{"compound": "calcium wolframate", "space_group": "P2/c, monoclinic", "method": "PET-OMat-S+D3(BJ) (machine-learned potential)", "average volume per atom [Å³ per atom]": 13, "lab value": "CaWO4 (I41/a): volume = 13.03 Å³/atom (diffraction)"}
{"compound": "ordered AgCl0.5Br0.5 (100) surface", "space_group": "Fmm2, orthorhombic", "system": "11.2 Å thick film", "method": "PBEsol", "calculated minimum direct energy gap [eV]": 1.549}
{"compound": "ordered GaAs0.6Sb0.4 (100) surface", "space_group": "I-4m2, tetragonal", "system": "8.3 Å thick film", "method": "PBEsol", "ionization energy [eV]": 4.6}
{"compound": "UCo4B", "space_group": "P6/mmm, hexagonal", "system": "Sr_U center (18-fold site), 1 out of 6", "method": "PBEsol+SOC", "remark": "doubtful", "DOS within ~0.4 eV of EF [states/eV per atom]": 1.256, "net magnetic moment of the simulation cell (spin only) [μ_B]": 6.872, "largest single-site spin moment (m_max) [μ_B]": 1.136, "maximum on-site orbital magnetic moment (absolute value) [μ_B]": 0.738}
{"compound": "MgPt8", "space_group": "I4/mmm, tetragonal", "system": "Ni_Pt center (next to 1 Mg and 11 Pt), 1 out of 24", "method": "PBEsol", "DOS within ~0.4 eV of EF [states/eV per atom]": 1.066}
{"compound": "SrY3In2 (110) surface", "space_group": "Pmc2_1, orthorhombic", "system": "9.3 Å thick film", "method": "r2SCAN", "DOS within ~0.2 eV of EF [states/eV per atom]": 0.859}
{"compound": "Ti5Pd3 (110) surface", "space_group": "P4/mmm, tetragonal", "system": "6.1 Å thick film", "method": "r2SCAN", "γ_surf [J m⁻²]": 2.0}
{"compound": "CoAg", "space_group": "P-3m1", "method": "AM05", "remark": "doubtful: it includes the strain energy of another functional's geometry", "heat of formation [eV per atom]": 0.3}
{"compound": "HgZn5S4Se2", "space_group": "P1, triclinic", "system": "S_Se[0] center (next to 4 Zn), 24-atom supercell, elemental reference states", "method": "LDA", "remark": "doubtful: it includes the strain energy of another functional's geometry", "defect formation energy [eV]": -0.2}
{"compound": "1T-platinum disulphide", "method": "r2SCAN+D3(BJ)", "remark": "doubtful: the k-mesh, or the interpolation on it, may be too coarse", "c [Å]": 5.167, "lab value": "a = 3.544, c = 5.029 Å (CdI2 type)"}
{"compound": "Ta2Nb4C3", "space_group": "Cm", "method": "mBEEF", "DOS within ~0.4 eV of EF [states/eV per atom]": 0.388}
{"compound": "Ni3Cu (110) surface", "space_group": "P4/mmm, tetragonal", "system": "8.7 Å thick film", "method": "r2SCAN+rVV10", "DOS within ~0.2 eV of EF [states/eV per atom]": 1.074, "spin polarization ratio near the Fermi energy [%]": -74.93, "largest single-site spin moment (m_max) [μ_B]": 0.870}